[DFT-PBEsol] YLuH2O2S2 (Pm), +2.4% biaxial strain in the (001) plane: calculated Eg (direct) = 2.920 eV
[DFT (LDA)] C5H8O3S2 (P21/c), at 2 GPa: calculated Eg (direct) = 2.810 eV
[PBE0] foordite tin niobate, +4.5% biaxial strain in the (001) plane, other dimensions held: calculated Eg (direct) = 3.751 eV
[hybrid DFT (HSE06)] Pb2TiO4 (I4/mmm), on the lattice of Ca2TiO4: calculated Eg (direct) = 2.193 eV, hole effective mass (harmonic mean over directions) = 0.373 m_e
[hybrid DFT (HSE06)] Sr2CaMgCl8 (Cmmm), +2% biaxial strain in the (100) plane: calculated Eg (direct) = 6.144 eV, strain-induced change in total energy = 4.392 meV/atom, half-trace of the in-plane stress tensor (compression negative) = 1.259 GPa
[GAM] monoclinic fergusonite lutetium niobate, +3% biaxial strain in the (001) plane: calculated Eg (direct) = 3.855 eV
[sX-LDA] Te (R-3), at 0.5 GPa: calculated Eg (direct) = 1.016 eV; vs lab value: Te (P3121) at ambient pressure: band gap 0.33 eV (298 K)
[DD-r²SCANH] Sc6AsN5 (P31m), +1% biaxial strain in the (0001) plane, other dimensions held: calculated Eg (direct) = 3.010 eV
[HLE17] orthorhombic ZnGeN2 (Pna21), +2% uniaxial strain along [001]: calculated Eg (direct) = 2.326 eV; vs lab value: unstrained ZnGeN2 (Pna21): band gap 3.2 eV (powder, diffuse reflectance at room temperature)
[DFT (r2SCAN)] half-Heusler NbIrGe: calculated Eg (direct) = 1.482 eV
[hybrid DFT (HSE06)] Sn2TiPbO6 (P4mm): calculated Eg (direct) = 2.942 eV
[HSE06@PBE] arsenic triselenide (As2Se3), nanosheet: calculated Eg (direct) = 1.380 eV
[hybrid DFT (HSE06)] BaSrAg2Au2Sn2Se8 (P2), +2% biaxial strain in the (001) plane, other dimensions held: calculated Eg (direct) = 1.267 eV, strain-induced change in total energy = 5.165 meV/atom, half-trace of the in-plane stress tensor (compression negative) = 1.342 GPa
[r²SCAN+D3(BJ)] C16H12Se2 (P21/c): calculated Eg (direct) = 1.685 eV
[DFT (r2SCAN)] Ag2SiSeTe2 (Cmc21), +0.8% biaxial strain in the (100) plane: calculated Eg (direct) = 0.891 eV
[DD-r²SCANH] chlorogermane (GeH3Cl) (Cmc21), at 3 GPa: calculated Eg (direct) = 7.404 eV
[CAM-B3LYP] C10H24P2O4 (C2/m): calculated Eg (direct) = 8.406 eV
[hybrid DFT (HSE06)] Sn3Pb3Se5Te (P3m1): calculated Eg (direct) = 0.326 eV
[DFT (r2SCAN)] zinc telluride (ZnTe) (P6422), -1.2% biaxial strain in the (11-20) plane: calculated Eg (direct) = 0.981 eV; vs lab value: unstrained ZnTe (cubic, F-43m): band gap 2.26 eV (300 K)
[hybrid DFT (HSE06)] Al5GaN5As (P1), +2.4% biaxial strain in the (001) plane, other dimensions held: calculated Eg (direct) = 1.772 eV, hole effective mass (harmonic mean over directions) = 0.719 m_e, strain-induced change in total energy = 16.80 meV/atom, half-trace of the in-plane stress tensor (compression negative) = 8.819 GPa
[evGW@r²SCAN] phosphorus trifluoride (PF3) (Ama2): calculated Eg (direct) = 11.59 eV, median photon energy of the optical transitions = 18.55 eV
[evGW@r²SCAN] ordered Si0.5Sn0.5 (P3m1): calculated Eg (direct) = 1.035 eV
[DFT (r2SCAN)] Hf3TiS5Se3 (P3m1) (remark: doubtful: the gap is so narrow that the bands may be crossed or inverted): calculated Eg (direct) = 0.343 eV
[DD-r²SCANH] C5H8F4N2O (C2/c), +1.5% biaxial strain in the (001) plane: calculated Eg (direct) = 9.440 eV